Task: estimate the DFT (r2SCAN) result for Sn_As in Zr6FeAs2 (P-62m) (1 out of 6).
Answer: unit-cell parameter a 7.572 angstrom, lattice parameter c 3.571 angstrom, average of the 9 shortest interatomic distances from the doping site 2.975 angstrom and lattice volume change on a per-atom basis 1.782 %

Q: What does DFT (r2SCAN) give for Cd_Ga (4-fold site) in Sc3RuCoGa4 (P3) (1 out of 12)?
A: The unit-cell parameter a is 7.259 angstrom, the lattice parameter c is 3.259 angstrom, the average of the 4 shortest interatomic distances from the doping site is 2.727 angstrom and the lattice volume change on a per-atom basis is 1.434 %.

Q: What does hybrid DFT (HSE06) give for Mg6S5Se (C2/m)?
A: The unit-cell parameter a is 6.420 angstrom, the lattice constant b is 11.12 angstrom and the lattice parameter c is 6.416 angstrom.

Task: estimate the DFT-PBEsol result for AmBi (R-3m).
Answer: unit-cell parameter a 4.473 angstrom and lattice parameter c 11.20 angstrom

Q: What does DFT-PBEsol give for yttrium tetraboride (P4/mbm)?
A: The unit-cell parameter a is 7.064 angstrom and the lattice parameter c is 3.990 angstrom.
In experiments on it, a = 7.086, c = 4.012 Å (tetragonal).

Task: estimate the DFT (r2SCAN) result for Br_Te (site 2 of 4) in Cd7Se3Te4 (P1) (1 out of 8).
Answer: unit-cell parameter a 4.528 angstrom, lattice constant b 7.840 angstrom, lattice parameter c 13.54 angstrom, average of the 4 shortest interatomic distances from the doping site 2.935 angstrom and lattice volume change on a per-atom basis 1.067 %

Q: What does DFT (r2SCAN) give for Cd_Zn (4-fold site) in Zn2HfO4 (Imma) (1 out of 8)?
A: The unit-cell parameter a is 6.030 angstrom, the lattice constant b is 6.304 angstrom, the lattice parameter c is 8.859 angstrom, the average of the 4 shortest interatomic distances from the doping site is 2.161 angstrom and the lattice volume change on a per-atom basis is 2.653 %.

Q: What does DFT (r2SCAN) give for Y2Pd3AgAl4 (C222)?
A: The unit-cell parameter a is 5.906 angstrom, the lattice constant b is 5.923 angstrom and the lattice parameter c is 10.70 angstrom.

Task: estimate the DFT (r2SCAN) result for Tl2HgSnTe4 (I-42m).
Answer: unit-cell parameter a 8.626 angstrom, lattice parameter c 7.299 angstrom, ρ 7.574 g/cm³, mean nearest-neighbour distance 3.009 angstrom and mean Tl–neighbor distance (10 nearest neighbors) 3.657 angstrom
Experimentally, it has a = 8.397 Å.

Task: estimate the DFT-PBEsol result for Nb6Mn7 (R-3m).
Answer: unit-cell parameter a 4.812 angstrom, lattice parameter c 26.58 angstrom, ρ 8.803 g/cm³, mean nearest-neighbour distance 2.526 angstrom and shortest interatomic distance d_min 2.375 angstrom

Task: estimate the r2SCAN+rVV10 result for PbAt2 (Cmc2_1).
Answer: unit-cell parameter a 4.608 angstrom, lattice constant b 7.984 angstrom, lattice parameter c 14.52 angstrom, ρ 7.798 g/cm³, mean nearest-neighbour distance 3.311 angstrom and mean At–neighbor distance (3 nearest neighbors) 3.312 angstrom

Q: What does DFT (r2SCAN) give for Ti2CSb (R-3m)?
A: The unit-cell parameter a is 3.234 angstrom, the lattice parameter c is 20.13 angstrom, the ρ is 6.272 g/cm³, the mean nearest-neighbour distance is 2.350 angstrom and the shortest interatomic distance d_min is 2.147 angstrom.